First-principles data

Formula & Space group & Case & Method & Remark & Theoretical band gap [eV] & lab value \\
\hline
Zr2TiGeO8 & Cm & +2% biaxial strain in the (100) plane & PBE0 & - & 5.4 & - \\
gamma-Si3N4 & Fd-3m & at 1.5 GPa & RPBE & - & 3.3 & Si3N4 (cubic spinel, Fd-3m) at ambient pressure: band gap = 4.8 eV (powder, soft X-ray absorption and emission spectroscopy) \\
Zr4Nb2CN5 & P-3m1 & - & r2SCAN & - & 0.0 & - \\
B8N7P & Cm & +1.6% uniaxial strain along [100], other dimensions held & GFN1-xTB (tight binding) & - & 3.6 & - \\
MoSeTe & P63mc & -1.6% biaxial strain in the (0001) plane & GW (G0W0@PBE) & - & 0.9 & - \\
Cu3Au-type PtCu3 & - & at 2.5 GPa & revPBE & - & 0.0 & PtCu3 (ordered L1_2, Pm-3m) at ambient pressure: band gap = 0 eV (metallic, no gap) \\
magnesium zinc cadmium oxide (MgZn3Cd2O6) & Cm & +2% biaxial strain in the (100) plane, other dimensions held & PBE & - & 0.5 & - \\
magnesium cadmium sulfide (MgCd5S6) & P31m & +3% uniaxial strain along [0001] & GLLB-SC & - & 2.8 & - \\
titanium ruthenium carbide (TiRuC) & P-62m & on the lattice of ZrRuC & vdW-DF & - & 0.0 & - \\
ZrSi5N8 & Pm & +1.5% biaxial strain in the (010) plane & HSE06@PBE & - & 3.7 & - \\
NiAs2S6 & P-31m & - & PBE & - & 0.0 & - \\
yttrium fluoride (YF3) & Pnma & - & AM05 & - & 7.6 & - \\
SiGe & P-6m2 & -1.5% biaxial strain in the (10-10) plane & HSE06@PBE & - & 0.7 & Si0.5Ge0.5 (alloy, amorphous): optical gap = 1.45 eV (film, hydrogenated a-Si,Ge:H, about 50 at.% Ge, glow discharge, Tauc plot) \\
LaLiOS & P4/nmm & - & r2SCAN & - & 3.7 & - \\
InAlBN3 & P3m1 & on the lattice of GaAlBN3 & HSEsol & - & 2.8 & - \\
α-quartz SiO2 & P3221 & +3% uniaxial strain along [1-100] & GW (G0W0@PBE) & - & 8.6 & unstrained SiO2 (α-quartz, P3121): band gap = 8.9 eV \\
zinc chloride (ZnCl2) & - & atomically thin sheet & HSE06 & - & 5.8 & - \\
InAl3O6 & R-3 & - & HSE06 & - & 5.2 & - \\
indium gallium scandium nitride (InGa2ScN4) & P3m1 & +1% uniaxial strain along [0001], other dimensions held & HSEsol & - & 2.1 & - \\
ZnCdC2O6 & R-3 & - & PBEsol & - & 3.2 & - \\
gallium aluminum nitride (Ga5AlN6) & P3m1 & - & HSE06+D3(BJ)-ATM & - & 3.4 & - \\
ZrNb5 & P2/m & +1.5% uniaxial strain along [010] & PBE+SOC & - & 0.0 & - \\
barium strontium titanium oxide (Ba2SrTi3O9) & Pmm2 & - & PBE0 & - & 4.0 & - \\
titanium molybdenum nitride (TiMoN2) & P3m1 & - & HSEsol & - & 0.0 & - \\
Sn3S2Se4 & R3 & at 1 GPa & GLLB-SC & - & 1.1 & - \\
hafnium chloride (HfCl3) & P63/mcm & at 1.5 GPa & PBE+D3(BJ) & - & 0.0 & - \\
InGaSeTe & P3m1 & +0.75% shear strain between [0001] and [11-20] & PBE+D3(BJ) & doubtful: the gap is so narrow that the bands may be crossed or inverted & 0.1 & - \\
platinum nickel silicide (Pt3NiSi4) & Pm & - & LAK & - & 0.0 & - \\
lithium magnesium aluminum fluoride (LiMgAlF6) & P312 & - & r²SCAN+D3(BJ) & - & 8.8 & - \\
indium aluminum oxide (InAlO3) & P63/mmc & -0.75% biaxial strain in the (0001) plane & HSE06@PBE & - & 4.1 & - \\
WCrSiN & Pmm2 & - & revPBE & - & 0.0 & - \\
La-V-Zn compound LaVZn2 & P4/mmm & - & PBEsol & not the ground state & 0.0 & - \\